Calculated properties

At the PBE level, NaBiZr2O6 (P4/mmm) shows a mass per unit volume of 5.985 g cm⁻³, an avg. NN distance r$_{NN}$ of 2.228 Å, a lattice parameter a of 4.125 Å, a length of lattice vector c of 8.324 Å and a ⟨d⟩ from the Na site to its 12 NNs of 3.051 Å. At the MACE-MPA-0 (machine-learned potential) level, ZnSe (+1.2% [110] uniaxial strain) shows a V/N of 23.9 Å³/atom. In experiments on unstrained ZnSe (F-43m), the volume is 22.55 Å³/atom (diffraction). According to PBE, TiWO5 (Pmn21) (+1.5% biaxial strain in the (100) plane, other dimensions held) has a conduction-band effective mass of 0.82 m_e. At the r²SCAN level, high-temperature clinoenstatite (MgSiO$_{3}$) (biaxially strained by -3% in the (001) plane) shows a V/N of 10.3 Å³/atom. In experiments on unstrained MgSiO3 (Pbca), the volume is 10.43 Å³/atom (diffraction). According to LDA, In$_{4}$PN$_{3}$ (P$\bar{4}$3m, No. 215) has an arithmetic mean of the Voigt and Reuss shear moduli of 43.89 GPa, an E$_{Hill}$ of 117.2 GPa, an elastic stiffness coefficient c$_{11}$ of 154.7 GPa, an elastic stiffness coefficient c$_{12}$ of 100.3 GPa, an elastic stiffness coefficient c$_{44}$ of 60.53 GPa and a ν$_{H}$ of 0.335. According to PBE, SiSn (I-4m2) has a heat of formation of 0.36 eV/atom. At the PBE level, Mg$_{2}$Zn$_{2}$TeSe$_{3}$ (Fmm2, No. 42) (biaxially strained by +0.75% in the (001) plane) shows a distance from zinc to the furthest atom in its first coordination sphere of 2.661 Å and an out-of-plane strain ε$_{⊥}$ for the (001) orientation of -0.909 %. At the PET-OMat-S (machine-learned potential) level, ordered Si$_{0.5}$Ge$_{0.5}$ (P$\bar{6}$m2, No. 187) (-1% [11$\bar{2}$0] uniaxial strain) (remark: without LO-TO splitting) shows a highest Γ-point phonon frequency of 449 cm⁻¹. Experimentally, Si0.5Ge0.5 (diamond-type random alloy, Fd-3m) has a highest zone-centre phonon of 490 cm⁻¹ (film, 300 K, Raman scattering).